Simulation summary

Ruddlesden–Popper Nb₂SrLi₂O₇ (I4/mmm, No. 139), +0.5% biaxial strain in the (001) plane
functional: r2SCAN
volume: 11.8 Å³/atom
experimental value: unstrained Nb2SrLi2O7 (I4/mmm): volume 11.76 Å³/atom (diffraction)

tetragonal Sn₂CuPt₂MnTi₂ (P4̄m2, No. 115)
functional: r2SCAN
remark: doubtful
magnetic moment: 0.29 μB/atom

rhombohedral Tc₂Ba₆N₆O (R3̄, No. 148)
functional: HSE06
volume: 22.3 Å³/atom

2H-tungsten telluride (P6₃/mmc, No. 194), at 3 GPa
functional: LDA
onset of strong absorption (10 per μm): 1.379 eV
reflectance at 589 nm: 47.73 %
refractive index at 589 nm: 4.923
extinction coefficient at 589 nm: 1.610
refractive index at 193 nm: 1.640
extinction coefficient at 193 nm: 2.193

orthorhombic Pd₅Re (Cmmm, No. 65), +2.4% biaxial strain in the (001) plane
functional: PET-OMat-S (machine-learned potential)
volume: 15.4 Å³/atom

hexagonal lutetium polonide (LuPo) (P6₃/mmc, No. 194)
functional: TM
formation energy: -0.74 eV/atom

AuGeSb (P213)
functional: PET-MAD-S 1.6 (machine-learned potential)
lowest optical phonon at the zone centre (negative if imaginary): 60.07 cm⁻¹

rock-salt cadmium(II) oxide, -0.8% biaxial strain in the (001) plane
functional: LDA
density of states within about 0.2 eV of the Fermi level: 0.210 states/eV per atom
mean Fermi velocity: 2.276 10⁵ m/s
energy relative to the unstrained cell: 1.422 meV/atom
mean in-plane stress, positive in tension: -2.181 GPa

orthorhombic Sn₃TiO₈ (Immm, No. 71), -1% biaxial strain in the (001) plane
functional: HSE06
electron effective mass: 1.11 m_e

BaAgAsS4 (I-4)
functional: WC
computed band gap: 1.80 eV

tetragonal ordered Zr₀.₈Ti₀.₂In (P4/mmm, No. 123)
functional: PBEsol
reflectance at 589 nm: 48.23 %
refractive index at 589 nm: 3.151
extinction coefficient at 589 nm: 2.667
refractive index at 193 nm: 0.928
extinction coefficient at 193 nm: 2.793

tetragonal AlKMg₂Te₄ (I4̄2m, No. 121)
functional: HSE06
computed band gap: 2.56 eV

SnC (P63mc)
functional: HSE06@PBE
computed band gap: 1.66 eV

tetragonal BiIn₂Te (P4/mmm, No. 123)
functional: HISS
computed band gap: 0.00 eV

monoclinic Be₂Cd₃STe₄ (Cm, No. 8), +1.5% shear strain between [010] and [100]
functional: PET-OMAD-S (machine-learned potential)
energy relative to the unstrained cell: 0.299 meV/atom
shear stress: 0.232 GPa

trigonal BeCdPb₂Se₄ (P3m1, No. 156)
functional: PBE0
computed smallest direct gap: 2.257 eV

tetragonal AgTl₅O₂Te (P4/mmm, No. 123)
functional: WC
density of states within about 0.2 eV of the Fermi level: 0.245 states/eV per atom

cubic Ru₃LiC (Pm3̄m, No. 221)
functional: r2SCAN
Poisson's ratio (Hill average): 0.307
longitudinal speed of sound in a polycrystal: 6.451 km/s
transverse speed of sound in a polycrystal: 3.401 km/s
elastic Debye temperature: 485.4 K

monoclinic CdAg₂SiSe₃Te (Cm, No. 8), at 0.5 GPa
functional: HSE06
computed band gap: 1.22 eV

monoclinic VSr₂O₃ (C2/m, No. 12)
functional: rMS-RPBEl
largest spin moment on one atom: 2.464 μB

rhombohedral AlZn₃Ni₄Y₁₆ (R3m, No. 160)
functional: PBE
formation energy: -0.30 eV/atom

orthorhombic Al₅LiIr₆ (Cmmm, No. 65)
functional: PET-OMat-S (machine-learned potential)
volume: 13.4 Å³/atom

Mg3ZnS3Te (Pm)
functional: PBEsol
median energy of the optical transitions: 5.856 eV

rhombohedral CuCo₉WTi (R3m, No. 160)
functional: EAM (force field)
remark: without LO-TO splitting
highest zone-center phonon: 344 cm-1